Within r2SCAN, RbMgTlF4 [#107] (under biaxial strain of -2.4% in the (001) plane) is found to have a calculated Eg^dir of 4.496 eV.
Within HSE06, Ba3Ti2SnO9 [P-3m1] is found to have a calculated Eg^dir of 4.128 eV.
Experiment gives BeTe (F-43m) a smallest direct gap of 4.1 eV (zinc blende, 300 K, optical reflection). Within r²SCAN+D3(BJ)-ATM, BeTe [F-43m] is found to have a calculated Eg^dir of 4.040 eV.
CsNa2I3 [#164] was studied in PBEsol0, where its calculated Eg^dir equals 5.117 eV, its shear modulus (VRH average) equals 7.17 GPa, its polycrystalline Young's modulus (Hill) equals 18.43 GPa, its C11 equals 20.96 GPa, its C12 equals 8.78 GPa and its C13 equals 11.44 GPa.
Within HSE06, PtSiS [#29] (at 5 GPa) is found to have a calculated Eg^dir of 2.484 eV.
AgNCO [Cmcm] (+0.8% biaxial strain in the (010) plane) was studied in HSE06+D3 (remark: doubtful: it relaxed to a cell whose proportions differ from the given one's by over 8%), where its calculated Eg^dir equals 3.756 eV, its strain energy equals -0.016 meV atom⁻¹ and its avg. in-plane stress (+ = tension) equals 0.231 GPa.
Within PBE0, GeSi4 [#166] is found to have a calculated Eg^dir of 2.625 eV.
Within HISS+SOC, Ga3B2P5 [#160] (lattice fixed to that of Ga3B2As5) is found to have a calculated Eg^dir of 1.669 eV.
In3GaSe2S2 [#160] (+3% strain along [11-20], no Poisson relaxation) was studied in HSE06+D3(BJ), where its calculated Eg^dir equals 1.234 eV, its strain energy equals 5.998 meV atom⁻¹ and its uniaxial stress σ (positive in tension) equals 2.439 GPa.
Ba3SeTe2 [#164] was studied in MS0, where its calculated Eg^dir equals 2.470 eV.
Pb3O4 [#55] was studied in HSE03, where its calculated Eg^dir equals 2.358 eV.
Within LDA, Lu3CuO6 [#2] is found to have a calculated Eg^dir of 0.828 eV.
As measured, unstrained ZnSnP2 (I-42d) has a band gap of 1.66 eV. Within PBEsol+SOC, ZnSnP2 [P-4m2] (+1% biaxial strain in the (001) plane) is found to have a calculated Eg^dir of 0.428 eV.
Experiment gives Al0.5In0.5P (alloy, F-43m) a smallest direct gap of 2.61 eV (film, 6e+17 carriers per cm³, p-type cladding layer in laser structure, photoreflectance). InAlP2 [#160] was studied in GW (G0W0@HSE06), where its calculated Eg^dir equals 2.499 eV.
Experiment gives As2Te3 (C2/m) a band gap of 1.0 eV (monoclinic, 0 K). α-As2Te3 was studied in GLLB-SC, where its calculated Eg^dir equals 0.853 eV.
Na3Au3H4F2 [#8] was studied in HSE06, where its calculated Eg^dir equals 3.122 eV.
Within PBEsol, GaZn2SbSO5 [#1] is found to have a calculated Eg^dir of 0.487 eV.
Within HSE06, Ge3Si2C [#119] (under biaxial strain of +1% in the (001) plane) (remark: doubtful) is found to have a calculated Eg^dir of 0.223 eV.
Within HSE06, Cs2CaI4 [I4/mmm] (+0.8% biaxial strain in the (001) plane) is found to have a calculated Eg^dir of 4.914 eV.
Within MS-B86bl, LiYAuIn [#216] (lattice fixed to that of LiYAuAl) is found to have a calculated Eg^dir of 1.226 eV.
Within HISS, WMo3S8 [P-6m2] (+3.38% shear strain between [1-100] and [0001]) is found to have a calculated Eg^dir of 1.929 eV.
CaLa2ZrO6 [R3] (on the lattice of SrLa2ZrO6) was studied in DD-RSH-CAM, where its calculated Eg^dir equals 7.329 eV.
Within GW (G0W0@HSE06), Ca2HgZnSe4 [#160] (lattice fixed to that of Ca2HgZnS4) is found to have a calculated Eg^dir of 2.106 eV.
Within mBEEF, Sr2CaRuSe6 [#87] is found to have a calculated Eg^dir of 0.552 eV.
Cd4Zn3S7 [#160] was studied in r2SCAN, where its calculated Eg^dir equals 1.714 eV.
Within GW (G0W0@r²SCAN), KNaHgTe2 [#119] is found to have a calculated Eg^dir of 1.070 eV.
Within r2SCAN, RbLiCl2 [#129] (+2.4% strain along [001], no Poisson relaxation) is found to have a calculated Eg^dir of 5.811 eV.
Mg3Zn2STe4 [#8] was studied in evGW0@r²SCAN, where its calculated Eg^dir equals 3.250 eV.
In the lab, In3AlP4 (alloy, P63mc) shows a band gap of 2.05 eV (nanostructure, 300 K, cathodoluminescence). In3AlP4 [#25] was studied in evGW@r²SCAN, where its calculated Eg^dir equals 1.874 eV.
Mg3Cd3S4Se2 [#99] was studied in r2SCAN, where its calculated Eg^dir equals 1.709 eV.
Within HSE06, YSF [#187] is found to have a calculated Eg^dir of 2.801 eV.
In experiments on GaAlO3 (alloy, R-3c), the band gap is 6.45 eV (film, XPS energy-loss onset). GaAlO3 [Pmn21] was studied in HSE06, where its calculated Eg^dir equals 4.351 eV.